Compound & Space group & Case & Method & Remark & Result & lab value \\
\hline
Sn2NiBa & Cmcm, orthorhombic & - & r2SCAN & - & net spin moment 0.00 μ_B/atom & - \\
VLi3S4 & P-43m, cubic & - & r2SCAN & - & r2SCAN electronic dielectric constant 3.14 & - \\
Al2CuPt4Co & Amm2, orthorhombic & - & PBEsol & - & largest local moment 1.62 μ_B; saturation magnetic polarisation J_s 0.20 T; absolute spin polarisation at the Fermi level 31 %; energy gain of the FM state over the most stable alternative spin configuration 39 meV per magnetic atom & - \\
LaPdBi & P4/nmm & - & r2SCAN & - & mean atomic volume 27.4 Å^3/atom & - \\
polar-phase HfO2 containing an isolated niobium atom at chemical potential Δμ(O) = −3.5 eV & - & - & VASP (PBEsol, Makov-Payne) & Fermi level 2 eV below the conduction edge & formation energy -0.278 eV & - \\
wülfingite (ZnO2H2) & - & - & r2SCAN+rVV10 & - & net spin moment 0.00 μ_B/atom & - \\
BaSbF5 & Pbcm, orthorhombic & - & r2SCAN+rVV10 & - & ρ_calc 4.95 g/cm^3; E_compound − E_competing phases -67 meV/atom; cohesive energy per atom 4.66 eV per atom & - \\
CuGaSe2 grown in a hydrogen ambient (10^−2 bar, 950 °C, anion share 1, Cu share 1) with Zn at a doping level of 10^20.7 cm⁻³ and given a post-growth anneal at 400 °C & - & - & VASP (PBEsol) & a lower limit & solid solubility as log10(atoms/cm³) 21.50 & - \\
TaSe2I2 & P-1 & (001) surface & HSE06, with the vacuum from r2SCAN+rVV10 & - & HSE06 ionization potential 5.19 eV; EA (HSE06, most stable surface) 3.63 eV & - \\
NbN on nitride planes Al·Al·Al·Al·Al·Al·Al·Al·Al·In·Al·Al·Al·Al on GaN at −2% strain, In in channel plane 3 & - & - & our DFT code (LDA) & planes in order from the GaN & sheet concentration N_s 18.7 10¹²/cm²; lowest buckling distance among the nitride planes 0.57 angstrom; depth of the channel electron gas 5.60 angstrom; energy splitting between quantized subbands 1.06 eV & - \\
Ba2Ge & Pnma, orthorhombic & - & r2SCAN+rVV10 & - & mean atomic volume 38.1 Å^3/atom & volume 38.42 Å³/atom (diffraction) \\
IrHfGe & Pnma, orthorhombic & - & r2SCAN & - & heat of formation -0.90 eV per atom & - \\
Be3Te2I2 & P-4m2 & - & HSE06 & - & calculated band gap 3.13 eV & - \\
CuRb4Cl5 & C2/m, monoclinic & - & r2SCAN+rVV10 & - & ρ_calc 2.82 g/cm^3; cohesive energy per atom 3.30 eV per atom & - \\
SrCl2·2H2O & C2/c, monoclinic & - & r2SCAN+rVV10 & - & net spin moment 0.00 μ_B/atom & - \\
WNa4O5 & P-1, triclinic & - & r2SCAN & - & ρ_calc 4.98 g/cm^3; E_compound − E_competing phases -131 meV/atom; cohesive energy per atom 4.82 eV per atom & - \\
lithium-doped ZnO with a dopant concentration of 10^18 cm⁻³, annealed at 600 °C after growth at 700 °C, an anion share of 0.8 and a hydrogen partial pressure of 10^0 bar & - & - & VASP (PBEsol with hybrid band edges) & hydrogen from H2 or its compound with the anion, whichever gives it the lower chemical potential & acceptor transition level relative to the VBM 0.400 eV & - \\
YPuO4 & P4/mmm & - & r2SCAN & the magnetic order is undecided & largest local moment 2.92 μ_B; saturation magnetic polarisation J_s 0.47 T; energy gain of the FM state over the most stable alternative spin configuration 0.0 meV per magnetic atom & - \\
OsNb2B2(212) surface & P4/mnc, tetragonal & - & r2SCAN & - & surface energy 2.89 J/m² & - \\
ordered Cu3Ga0.5Al0.5 & P4/mmm, tetragonal & - & r2SCAN & - & heat of formation -0.15 eV per atom & - \\
Ge, doped with 10^20 cm⁻³ Ga and 10^20.3 cm⁻³ Sn, grown at 900 °C & - & - & VASP (PBEsol with hybrid band edges) & - & log₁₀ of the hole density in cm⁻³ 20.00; supersaturation Δμ -0.313 eV & - \\
threefold vacancy beside Si and Sc in ZrO2 at Δμ(O) = −3 eV & - & - & VASP (PBEsol, Makov-Payne) & - & relaxation energy for the first trapped electron 0.993 eV; optical trap depth of the first electron 1.27 eV; effective U -0.551 eV; binding energy (BE) 1.59 eV & - \\
sodium-doped SnS with a dopant concentration of 10^18.85 cm⁻³, annealed at 275 °C after growth at 300 °C, an anion share of 1 and a hydrogen partial pressure of 10^−2.5 bar & - & - & VASP (PBEsol with hybrid band edges) & hydrogen from H2 or its compound with the anion, whichever gives it the lower chemical potential; an upper limit & log₁₀ of the charge carried by compensating defects in e per cm³ 12 & - \\
SiC: 4H-SiC with 2 Al and 3 C added, and 2 Si removed, in charge state −1, structure 20c730 & - & - & our DFT code (PBEsol) & - & E − E_start -7.22 eV & - \\